Mg2Cu (space group P6222), +1% uniaxial strain along [1-100] by r²SCAN → density of electronic states g(E) within roughly 0.4 eV on either side of the Fermi level 0.305 states/eV per atom, energy relative to the unstrained structure 0.386 meV per atom, uniaxial stress (+ tensile, − compressive) 0.767 GPa
LiHF2 (space group R-3m) by PBEsol → average volume per atom 8.4 Å³/atom
gadolinium gallium oxide GdGa₃O₆ (space group C2/m) by MACE-MPA-0 (machine-learned potential) → bulk elastic modulus 116 GPa
Ga2TeSe (space group P3m1) by r2SCAN+D3(BJ) → conduction-band effective mass 0.12 m_0
Sr2NI (space group R-3m) by PBE → average volume per atom 27.5 Å³/atom; vs experiment: volume 26.69 Å³/atom (150 K, diffraction)
vanadium aluminum nitride VAl₃N (space group Pm3̄m) by LAK → density of electronic states g(E) within roughly 0.2 eV on either side of the Fermi level 0.694 states/eV per atom, near-E_F spin polarization -97.81 %, highest spin moment of any atom 1.137 Bohr magnetons
Li4AgF5 (space group R-3m) by PBE → average volume per atom 9.6 Å³/atom
tin zirconium titanium oxide Sn₂ZrTiO₆ (space group Pmm2), +1% uniaxial strain along [001] by optB88-vdW (remark: doubtful) → conduction-band effective mass 1.38 m_0
intermetallic Cd₂AgAl (space group F4̄3m) by PET-MAD-S 1.6 (machine-learned potential) (remark: doubtful: the cell is unstable against strain in DFT) → elastic modulus C11 50.79 GPa, elastic modulus C12 77.91 GPa, elastic modulus C44 2.15 GPa
In5SbAs4 (space group R3m) by GFN1-xTB (tight binding) → average volume per atom 29.4 Å³/atom
intermetallic LiMgPtSn (space group F4̄3m) by MACE-MPA-0 (machine-learned potential) → G_H 34.14 GPa, polycrystalline Young's modulus (Hill) 90.14 GPa, elastic modulus C11 103.0 GPa, elastic modulus C12 73.92 GPa, elastic modulus C44 59.79 GPa, polycrystalline Poisson's ratio ν (Hill average) 0.320
gallium aluminum arsenide GaAl₃As₄ (space group Amm2), +3% uniaxial strain along [100], other dimensions held by r2SCAN+D3(BJ)-ATM (remark: without LO-TO splitting) → highest-frequency Γ mode without LO–TO splitting 378 cm⁻¹